| compound | symmetry | system | method | remark | result | measured |
|---|---|---|---|---|---|---|
| ordered In₀.₂₅Ga₀.₂₅Al₀.₅N | R3̄m, rhombohedral | - | r²SCAN | - | atomic volume 9.6 Å³/atom | - |
| PdNbHf | P4/nmm, tetragonal | - | HSE06 | - | atomic volume 18.2 Å³/atom | - |
| AgSrSi₃ | I4mm, tetragonal | lattice parameters set to SrAgGe₃ values | optB88-vdW | - | calculated electronic band gap 0.00 eV | - |
| wurtzite-derived Mg2SbN3 | Cmc21 | -1.6% uniaxial strain along [001] | r²SCAN | - | strain energy E_s 1.697 meV atom⁻¹; uniaxial stress (tension positive) -2.335 GPa | - |
| ordered Al₀.₅In₀.₅N | P4̄m2, tetragonal | +3% [100] uniaxial strain | PBEsol+D4 | - | strain energy E_s 7.184 meV atom⁻¹; uniaxial stress (tension positive) 6.011 GPa | - |
| Nb2VZn | P4/mmm | - | optB88-vdW | doubtful: it includes the strain energy of another functional's geometry | ΔE_f 0.00 eV per atom | - |
| TiNi4Cu | F-43m | on the lattice of ScNi4Cu | HSE06 | without LO-TO splitting | ω_max(Γ) 394 cm⁻¹ | - |
| wurtzite indium antimonide | - | - | r²SCAN | without LO-TO splitting | ω_max(Γ) 175 cm⁻¹ | InSb (zinc blende, F-43m): highest zone-centre phonon = 180 cm⁻¹ (Raman spectroscopy) |
| Mg3Zn3S2Te3Se | Cm | - | PET-MAD-S 1.6 (machine-learned potential) | - | atomic volume 26.3 Å³/atom | - |
| AlGa₂Sb₃ | F222, orthorhombic | - | AM05 | - | atomic volume 23.3 Å³/atom | - |
| Cd₂Ir₃Zr₂ | R3̄m, rhombohedral | - | PET-OMat-S (machine-learned potential) | - | elastic stiffness c44 25.46 GPa; ν_H 0.366; v_L (polycrystal) 3.873 km s⁻¹; v_t (polycrystal) 1.778 km s⁻¹; Debye temperature derived from elastic moduli 222.3 K | - |
| Al₃CuTi | I4mm, tetragonal | - | HSE06 | - | lowest optical-branch frequency at the BZ center (negative for an imaginary mode) 118.8 cm⁻¹ | - |